DFT results

| Crystal | Space group | Case | Theory | Result | measured |
|---|---|---|---|---|---|
| FeCo2PdNi4 | P-4m2 | - | LDA (VWN) | calculated E<sub>gap</sub> 0.00 eV | - |
| orthorhombic Ga<sub>4</sub>PAs<sub>3</sub> | #38 | - | SevenNet-0 (machine-learned potential) | θ<sub>D</sub>^el 284.4 K | - |
| monoclinic CuInW<sub>2</sub>O<sub>8</sub> | #3 | - | DFT-PBE | cell volume per atom 12.1 A^3/atom | CuInW2O8 (C2/c): volume 11.68 Å³/atom (diffraction) |
| monoclinic FeCoB<sub>2</sub> | #11 | -1.5% uniaxial strain along [010] | DFT-PBE | net magnetization 0.27 μB/atom | - |